According to PBE+D3(BJ), Sn2Re2S7Se [P3m1] has a formation energy per atom of -0.25 eV per atom. According to MS2, AuIn4 [C2/m] (+1% biaxial strain parallel to (100)) has a calculated electronic band gap of 0.00 eV. At the r2SCAN+D3(BJ) level, ZrPtS4 [P2/m] shows a reciprocal of the direction-averaged inverse hole effective mass of 0.639 m_e. At the DFT-PBE level, Zn2HfSnO6 [R3] shows a reciprocal of the direction-averaged inverse hole effective mass of 4.172 m_e. According to r2SCAN+D3(BJ), ordered TlTe0.125S0.375Se0.5 [P3m1] (using the In8TeS3Se4 cell parameters) has a calculated electronic band gap of 0.00 eV. At the revPBE level, half-Heusler YNiBi [F-43m] (-1.5% biaxial strain parallel to (001)) shows a mean atomic volume of 22.4 Å^3/atom. According to MS2, AuAg [P-6m2] has a formation energy per atom of -0.04 eV per atom. Experiment gives Ag0.5Au0.5 (alloy, Fm-3m) a formation enthalpy of -0.95 kcal/mol, or -0.0412 eV/atom (solid solution). At the SevenNet-0 (machine-learned potential) level, PtNiGe [Pm] (-1% uniaxial strain parallel to [001]) shows an energy relative to the unstrained structure of 0.169 meV per atom and a uniaxial stress (+ tensile, − compressive) of -0.357 GPa. According to DFT-PBE, Ge3HfO8 [Immm] has a mean atomic volume of 10.6 Å^3/atom. At the DFT (r2SCAN) level, HfVS4 [P-3m1] shows a magnetization M of 0.17 μ_B/atom. At the DFT-PBE level, ordered In0.5Al0.5As0.25Sb0.75 [Imm2] (at p = 0.5 GPa) shows a DOS within ~0.2 eV of EF of 0.489 states/eV per atom. According to DFT-PBE, TiSiO4 [P2] (+2% biaxial strain in the (010) plane) has an energy relative to the unstrained structure of 3.270 meV per atom and an average in-plane stress (tensile positive) of 2.065 GPa. At the DFT-PBEsol level, HfMn [Pm-3m] (remark: without LO-TO splitting) shows a top zone-centre optical mode of 198 cm⁻¹. According to SevenNet-0 (machine-learned potential), LiBPbO4 [I-4] has a lowest ω_opt(Γ) (< 0 if imaginary) of 147.5 cm⁻¹. According to DFT (r2SCAN), a 2D sheet of CdSn3O4 (remark: doubtful) has an E_vac − E_VBM of 5.48 eV. According to PBE+D3(BJ), GaSbSeTe2 [R3m] has a DOS within ~0.2 eV of EF of 0.186 states/eV per atom. At the MACE-MPA-0 (machine-learned potential) level, TiFe3O6 [R3] shows a mean atomic volume of 10.8 Å^3/atom. According to DFT-PBEsol, a 2D sheet of ordered MoS1.5Se0.5 (biaxially strained in plane by +1.2%) (remark: doubtful) has an E_vac − E_VBM of 5.98 eV. At the DFT-PBE level, ScB5N6 [P3m1] (remark: doubtful) shows a DOS within ~0.4 eV of EF of 0.102 states/eV per atom. At the PBE+D3(BJ) level, gamma-InSe [R3m] (+0.8% uniaxial strain along [11-20]) shows a mean lateral strain ε_lat of -0.225 %. At the PBE+D3(BJ) level, SnTi2S6 [P-3m1] shows a B0 of 41 GPa. At the HSE06@PBE level, MgZnB4C4 [P2/m] shows a calculated Eg^dir of 1.801 eV. At the DFT (r2SCAN) level, AuInTeSe [R3m] shows a DOS within ~0.2 eV of EF of 0.527 states/eV per atom and an average vF of 6.208 10⁵ m/s. At the DFT (LDA) level, GeSn2N4 [Pm] (remark: doubtful: it includes the strain energy of another functional's geometry) shows a formation energy per atom of -0.03 eV per atom. According to MACE-MPA-0 (machine-learned potential), SrAgAs [P63/mmc] (-1.2% uniaxial strain parallel to [1-100]) has an energy relative to the unstrained structure of 1.088 meV per atom and a uniaxial stress (+ tensile, − compressive) of -1.147 GPa. According to DFT-PBEsol, MoNiP2 [P-3m1] (+1.6% biaxial strain parallel to (0001)) has a strain perpendicular to the (0001) plane of -1.248 %. According to vdW-DF-cx, Cu2GaAlO4 [P-3m1] has a calculated electronic band gap of 1.31 eV. As measured, CuAl0.5Ga0.5O2 (alloy, R-3m) has a band gap of 2.84 eV (optical absorption). At the DFT-PBEsol level, Pb2ZrRuO6 [Fm-3m] (at 8 GPa) shows a mean atomic volume of 12.6 Å^3/atom. At the DFT (LDA) level, ordered In0.5Ga0.5P [P3m1] (ε = +1.6% along [0001], all other strain components zero) shows a calculated electronic band gap of 0.66 eV. Experiment gives unstrained In0.5Ga0.5P (alloy, F-43m) a band gap of 1.98 eV. According to rigid-ion Morse (force field), BaAl2SnO6 [P4/mmm] has a lowest ω_opt(Γ) (< 0 if imaginary) of -140.8 cm⁻¹. At the MACE-MPA-0 (machine-learned potential) level, BaCaZr2O6 [Pm] shows a mean atomic volume of 15.2 Å^3/atom. According to PET-OMAD-S+D3(BJ) (machine-learned potential), ordered In0.2Ga0.6Al0.2Sb [R3m] (+2% biaxial strain parallel to (0001)) has a mean atomic volume of 29.6 Å^3/atom.